First-principles data

formula & space group & system & method & remark & result & experimental value \\
\hline
Be$_{2}$TeS & I$\bar{4}$2d, No. 122 & - & r2SCAN & - & formation energy per atom -0.77 eV/atom & - \\
Be$_{2}$SeS & P$\bar{4}$m2, No. 115 & - & r2SCAN & signs depend on the cell's orientation & piezoelectric polarisation per unit strain, e$_{15}$ -0.26 C/m2; piezoelectric polarisation per unit strain, e$_{31}$ -0.26 C/m2 & - \\
β-NaFeO2-type lithium indium disulfide & - & - & r2SCAN & signs depend on the cell's orientation & bare electronic contribution to r$_{33}$ -2.00 pm/V; bare electronic contribution to r$_{23}$ 0.89 pm/V; bare electronic contribution to r$_{51}$ 0.91 pm/V; bare electronic contribution to r$_{13}$ 0.92 pm/V; bare electronic contribution to r$_{42}$ 0.85 pm/V & - \\
wurtzite indium mononitride & - & - & r2SCAN & - & pressure shift rate of the highest-frequency vibrational mode 5.5 cm-1/GPa; Grüneisen constant of the highest-frequency vibration 1.34; minimum phonon Gruneisen parameter with a low-frequency cutoff of 50 cm-1 -0.7; B$_{0}$ 140 GPa & bulk modulus = 139 GPa (wurtzite, from measured elastic constants) \\
Zn2TaN3 & Cmc21 & - & r2SCAN & - & theoretical lowest direct bandgap 2.72 eV; theoretical E$_{g}$ (with SOC) 2.63 eV & Zn2TaN3 (alloy, P63mc): band gap = 2.4 eV (film, UV-Vis absorption) \\
TlNbOBr$_{4}$ & C2, No. 5 & mobile holes (h⁺) & r2SCAN with spin–orbit coupling & - & Seebeck coefficient S at T = 900 K and doping concentration 1e+18 cm⁻³ 639 μV/K; Seebeck coefficient S at T = 900 K and doping concentration 1e+19 cm⁻³ 451 μV/K; Seebeck coefficient S at T = 900 K and doping concentration 1e+20 cm⁻³ 261 μV/K; Seebeck coefficient S at T = 900 K and doping concentration 1e+21 cm⁻³ 110 μV/K & - \\
BaPt2P3 & P21/c & - & r2SCAN & - & highest phonon frequency ω$_{max}$ 494 cm⁻¹; average phonon wavenumber 220 cm⁻¹; T$_{D}$ derived from the average phonon frequency 422 K; largest phonon DOS gap 30 cm⁻¹; phonon zero-point energy E$_{ZP}$ 40.9 meV atom⁻¹; heat capacity per unit mass at constant volume and 298 K 0.213 J/g·K & - \\
SrYCuSe$_{2}$S & Cmcm, No. 63 & - & r2SCAN & - & minimum Cu–S interatomic distance 2.39 Å; minimum Cu–Se interatomic distance 2.45 Å; minimum Y–S interatomic distance 2.75 Å; minimum Sr–S interatomic distance 3.03 Å & - \\
CsGdTe4 & P4/nbm & - & r2SCAN+rVV10 and PBEsol & - & electronic contribution to the dielectric constant 11.1; vibrational part of the static dielectric constant 2.91; refractive index 3.33; optical birefringence 1.489; reflectance in the transparent region below the gap 0.290; electronic polarizability α$_{e}$ 41.1 Å³ per formula unit & - \\
LuCu2O4 & C2/c & at 600 K & r2SCAN & - & intragrain lattice thermal conductivity along a for a grain size of 100 nm 4.3 W/m·K; lattice thermal conductivity along the b axis within a single 100 nm grain 4.8 W/m·K; intragranular κ$_{lat}$ along the c axis (grain size 100 nm) 4.3 W/m·K & - \\
TaNb$_{2}$Sn & P4$_{2}$/mmc, No. 131 & - & PBEsol with spin–orbit coupling & - & T$_{c}$ assuming an effective Coulomb repulsion μ* of 0.10 16 K; T$_{c}$ assuming an effective Coulomb repulsion μ* of 0.16 12 K & - \\
WMoF6 & R-3 & - & r2SCAN+U & - & root-mean-square displacement of W along one axis at 298 K 0.084 Å; root-mean-square displacement of Mo along one axis at 298 K 0.085 Å; root-mean-square displacement of F along one axis at 298 K 0.126 Å & - \\